Computed values

According to SOGGA11, Fe10O11 (P-1, #2) (remark: not the ground state) has a density of states within about 0.4 eV of the Fermi energy of 0.712 states/eV per atom, a spin polarization near the Fermi level of -45.61 % and a largest local spin magnetic moment μ_spin of 3.750 μ_B. At the HISS level, In_Nb in D022 Al3Nb (I4/mmm, #139) (20% In-doped) shows a density of states within about 0.4 eV of the Fermi energy of 0.318 states/eV per atom. According to r2SCAN meta-GGA, a (1 0 0)-oriented surface of AlInZr2 (I-4m2, #119) (10.4 Å slab) has a nearest-neighbor distance averaged over all atoms of 2.918 Å, a separation of the film's two opposite outermost atomic planes of 8.598 Å and a shortest interatomic distance d_min of 2.843 Å. At the DFT-LDA level, Ti substituting for Hf in HfPd3 (Pm-3m) (1 in 8) (remark: doubtful) shows a spin polarization near the Fermi level of 23.09 %, a net spin magnetic moment per cell of 0.899 μ_B and a largest local spin magnetic moment μ_spin of 0.579 μ_B. According to HSE06 hybrid DFT, Pt_Au (site 2 of 3) in Au3Cu (C2/m, #12) (sublattice concentration 1/24) (remark: doubtful: it includes the strain energy of another functional's geometry) has a substitution energy E_sub of -0.25 eV. Experimentally, CaPtGa (Pnma) has a volume of 20.14 Å³/atom (diffraction). At the PET-MAD-S 1.6 (machine-learned potential) level, CaPtGa (P-6m2) shows an atomic volume of 21.8 Å³ per atom. At the HSE06 hybrid DFT level, a (11-20)-oriented surface of BrSbSr2 (R-3m, #166) (4.7 Å slab) shows a nearest-neighbor distance averaged over all atoms of 3.066 Å, a separation of the film's two opposite outermost atomic planes of 2.764 Å and a shortest interatomic distance d_min of 3.032 Å. In experiments on bulk P4Ru (r, CdP4 type, P21/c), the band gap is 0.38 eV (powder, 300 to 500 K, thermal gap, twice the resistivity activation energy, resistivity vs temperature). At the DFT-LDA level, a (0 1 0)-oriented surface of α-P4Ru (7.0 Å slab) shows a calculated electronic band gap of 0.00 eV. According to rVV10, AuNb (Cmme, #67) (remark: doubtful: it includes the strain energy of another functional's geometry) has a formation enthalpy of -0.09 eV atom⁻¹. At the HSE06 hybrid DFT level, a (0 1 0)-oriented surface of InO4W (Cmmm, #65) (3.5 Å slab) shows an E_vac − E_F of 4.08 eV. According to HISS, As3Ir2La2PRu2 (C2, #5) has an atomic volume of 18.6 Å³ per atom. According to DFT (PBEsol), the (100) surface of Ta2NbW5 (I4/mmm) (9.0 Å film) has an E_vac − E_F of 4.78 eV. According to r2SCAN meta-GGA, Ga_Al (10-fold site) in Al8Fe4La (C2/m, #12) (sublattice concentration 1/16) has a density of states within about 0.4 eV of the Fermi energy of 0.498 states/eV per atom, a spin polarization near the Fermi level of -42.27 %, a net spin magnetic moment per cell of 14.07 μ_B and a largest local spin magnetic moment μ_spin of 2.022 μ_B. According to BLYP, a (0001) surface slab of Cr3N2 (≈7 Å thick, N → P substitution at the outermost N sites) has a density of states within about 0.2 eV of the Fermi energy of 1.087 states/eV per atom. At the sX-LDA level, V_Nb× in Ba3MnNb2O9 (P-3m1, #164) (supercell of 30 atoms) (remark: doubtful) shows a calculated largest gap near E_F of 0.806 eV, a calculated electronic gap between occupied and empty levels of 0.223 eV, a net spin magnetic moment per cell of 5 μ_B and a largest local spin magnetic moment μ_spin of 3.819 μ_B. At the DFT (PBEsol) level, NbO8Sc2Ta (Immm, #71) shows a formation enthalpy of -3.19 eV atom⁻¹.